Calculated properties

Q: What does PET-OMAD-S (machine-learned potential) give for GeVCSn (Cc) (at 5 GPa) (remark: without LO-TO splitting)?
A: The highest optical phonon frequency at Γ is 582 cm^-1.

Q: What does GFN1-xTB (tight binding) give for zinc-blende BP (F-43m) (-2.4% uniaxial strain along [001])?
A: The cell volume per atom is 12 Å3/atom.
Measurements on unstrained BP (F-43m) find a volume of 11.68 Å³/atom (diffraction).

Task: estimate the r²SCAN result for PbSr₃S₄ (P4/mmm, #123).
Answer: lowest zone-centre optic mode frequency (negative when imaginary) 15.30 cm^-1

Task: estimate the vdW-DF-C09 result for Pd₃Zn₂Al (Cmmm, #65).
Answer: cell volume per atom 14 Å3/atom

Q: What does HSE12 give for In3GaS3Se3 (R3) (-2% biaxial strain in the (0001) plane)?
A: The computed direct band gap is 0.741 eV, the strain-induced change in total energy is 9.482 meV per atom and the direction-averaged in-plane stress σip (positive for tension) is -3.408 GPa.

Task: estimate the PBEsol result for Mg₂HgO₃ (Cmcm, #63).
Answer: E_f -1.8 eV/atom

Q: What does BEEF-vdW give for Ti4ZnCoN2 (Amm2) (+2.4% biaxial strain in the (010) plane)?
A: The N(E) within ~0.2 eV of EF is 0.652 states/eV per atom.

Q: What does rVV10 give for HfNb₂Se₆ (P-31m, #162)?
A: The elastic constant C33 is 52.10 GPa, the elastic constant C44 is 14.53 GPa and the ν_VRH is 0.240.

Task: estimate the HSE06 result for TiWS₂Te₂ (P3m1, #156) (remark: doubtful: it includes the strain energy of another functional's geometry).
Answer: E_f -0.7 eV/atom

Task: estimate the r2SCAN+SOC result for Zr₄PtZn (Cmmm, #65).
Answer: cell volume per atom 20 Å3/atom

Task: estimate the SevenNet-l3i5 (machine-learned potential) result for Hf₂WN (Immm, #71).
Answer: modulus of rigidity (Hill average) 57.78 GPa, E_Hill 155.8 GPa, ν_VRH 0.348, longitudinal wave velocity of the polycrystalline aggregate 4.125 km s⁻¹, transverse wave speed cT in a polycrystalline solid 1.992 km s⁻¹ and θD from the mean sound velocity 265.6 K

Task: estimate the PET-MAD-S 1.6 (machine-learned potential) result for In₂PtAg (P4/mmm, #123) (remark: doubtful: it relaxed to a cell whose proportions differ from the given one's by over 8%).
Answer: E_f -0.2 eV/atom